Simulation summary

[r2SCANh] zircon LuVO4, on the r2SCAN structure: calculated direct band gap = 4.19 eV; vs experimental value: band gap 3.79 eV (normal-incidence reflectance maximum)
[r2SCAN+D3] MAX-phase V2GeC (remark: without LO-TO splitting): highest Γ-point phonon frequency = 676 cm-1